crystal & space group & case & experimental value & theory & remark & result \\
\hline
Cs$_{2}$PdC$_{2}$ & P-3m1 & - & - & r2SCAN+rVV10 & - & density 4.59 g/cm³; energy above competing phases -9 meV/atom; cohesive energy 4.33 eV/atom \\
Ba2YIrO6 & Fm-3m & - & - & DFT-r2SCAN & - & formation energy -2.63 eV per atom \\
MgHgCd & I4mm & - & - & DFT-r2SCAN & - & width of the hyperbolic range of photon energy 0.00 eV; chroma C* 1; lightness L* 95; redness a* 1; yellowness b* 1; least plasma energy over polarisations 8.19 eV \\
Na$_{2}$RuONCl$_{5}$ & Pmn2$_{1}$ & - & - & DFT-r2SCAN & - & calculated band gap 2.25 eV \\
TlOH (thallium(I) hydroxide) & P2$_{1}$3 & - & - & r2SCAN+rVV10 & - & calculated least direct gap 2.68 eV \\
ScInSe$_{2}$ & R-3m & temperature: 600, bands: hse06, carriers: electrons, doping: 19 & - & perturbation theory (r2SCAN) & - & electronic permittivity, as AMSET was given it 10.8 \\
NbO$_{2}$(ClO$_{2}$) & P2$_{1}$ & - & - & PBEsol, of the electrons alone, at long wavelengths & - & refractive index 2.236; birefringence 0.422 \\
PbClF & P31m & - & PbClF (matlockite, P4/nmm): refractive index = 2.1 (at 589 nm) & r2SCAN, of the electrons alone & - & birefringence 0.103; refractive index 2.105 \\
Mg$_{6}$PdAl$_{2}$ & P-62m & - & - & DFT-r2SCAN & - & volume 19.4 Å³ per atom \\
InSb$_{2}$Se$_{4}$Br & C2/m & - & band gap = 1.35 eV (UV-vis diffuse reflectance) & HSE06+D3 & - & calculated band gap 1.53 eV \\
HfZrO4 & P21/c & - & - & r2SCAN with independent particles and HSE06's gap, where absorption reaches 1 per μm & 0.59 eV above the gap & photon energy at which absorption reaches 1 per μm 5.95 eV \\
As2Kr & P63/mmc & - & - & r2SCAN+D4 & - & calculated band gap 1.91 eV \\